Calculated properties

formula & symmetry & system & method & remark & result & experiment \\
\hline
tetragonal ordered ZrIn$_{0.5}$Al$_{0.5}$ & #123 & - & SG4 & - & density of states within about 0.2 eV of the Fermi level 0.724 states/eV per atom; mean Fermi velocity 4.000 10⁵ m/s & - \\
tetragonal GaP & #136 & - & DFT (LDA) & - & volume 21.2 Å³ per atom & GaP (F-43m): volume 20.24 Å³/atom (diffraction) \\
trigonal Al$_{2}$AsB$_{2}$P$_{3}$ & #156 & - & LDA (VWN) & - & mean electron effective mass 0.28 electron masses & - \\
trigonal Al$_{2}$Ga$_{3}$InN$_{6}$ & #156 & - & DFT-r2SCAN & without LO-TO splitting & highest zone-center phonon frequency 810 cm⁻¹ & - \\
BeAl2Te3Se & P1 & - & DFT-r2SCAN & - & mean electronic relative permittivity 6.770; long-wavelength refractive index (mean over directions) 2.602 & - \\
tetragonal TeZr & #129 & - & PET-OMAD-S (machine-learned potential) & doubtful: it relaxed to a cell whose proportions differ from the given one's by over 8% & bulk modulus 36 GPa & - \\
tetragonal Pt$_{8}$Re & #139 & - & vdW-DF2 & - & density of states within about 0.2 eV of the Fermi level 1.559 states/eV per atom & - \\
tetragonal Bi$_{4}$MgZn$_{3}$Zr$_{4}$ & #107 & - & DFT-PBEsol & - & computed band gap 0.00 eV & - \\
Ca2GeI6 & R-3m & on the lattice of Sr2GeI6 & r²SCAN+D3(BJ) & - & computed band gap 1.99 eV & - \\
rhombohedral CaF$_{6}$Re & #148 & - & DFT-PBEsol & doubtful: this method may have relaxed the cell to another structure than the given one & volume 18.1 Å³ per atom & - \\
B2PSb & R3m & +1.5% uniaxial strain along [0001], other dimensions held & DFT (LDA) & - & energy relative to the unstrained cell 3.200 meV/atom; uniaxial stress, positive in tension 4.610 GPa & - \\
Sc3Co6Cd2In & C2/m & - & DFT-r2SCAN & - & mean distance from In to its 14 nearest neighbours 2.891 Å; mean distance from Cd to its 14 nearest neighbours 2.888 Å & - \\
SrAsH & R3m & - & PBEsol+D3 & - & volume 21.0 Å³ per atom & - \\
tetragonal LuSnTi & #129 & - & DFT-PBEsol & - & lowest optical phonon at the zone centre (negative if imaginary) 67.94 cm⁻¹; resistivity from phonons at 300 K (in the basal plane) 38.48 μΩ cm; resistivity from phonons at 300 K (along c) 101.0 μΩ cm; electron-phonon coupling constant λ 0.270; electrons' mean free path at 300 K 4.532 nm & - \\
zircon-type HfO$_{4}$Si & - & - & MN15 & - & computed band gap 9.00 eV & HfO4Si (amorphous): band gap 6.0 eV \\
orthorhombic HfTe & #62 & - & DFT (LDA) & doubtful: it includes the strain energy of another functional's geometry & formation energy -0.75 eV per atom & - \\
chalcopyrite CuGaSe$_{2}$ & - & at a pressure of 1 GPa & DFT-r2SCAN & without LO-TO splitting & highest zone-center phonon frequency 253 cm⁻¹ & CuGaSe2 (I-42d) at ambient pressure: highest zone-centre phonon 257 cm⁻¹ (polarised infrared reflectivity) \\
Y3ScP4 & Pm-3m & - & PET-OMAD-S (machine-learned potential) & - & volume 21.2 Å³ per atom & - \\
PbGeSi4 & Imm2 & - & PET-OMAD-S (machine-learned potential) & - & volume 23.2 Å³ per atom & - \\
CaAlAsO & P63mc & - & DFT-PBEsol & - & static dielectric constant 12.7 & - \\
cubic AgCl$_{6}$Fr$_{2}$In & #225 & - & DFT-PBEsol & doubtful & hole mass (harmonic mean over directions) 0.633 m_e & - \\
tetragonal Hf$_{3}$Rh$_{2}$Ta & #123 & - & DFT-HSE06 & - & computed band gap 0.00 eV & - \\
monoclinic AlGa$_{2}$InSe$_{3}$Te & #8 & ε$_{biax}$ = +0.8% in the (100) plane & HSE06+D3(BJ) & - & computed band gap 1.21 eV & - \\
cubic IrMgRuTi & #216 & - & LDA+SOC & - & density of states within about 0.2 eV of the Fermi level 0.728 states/eV per atom; mean Fermi velocity 4.101 10⁵ m/s & - \\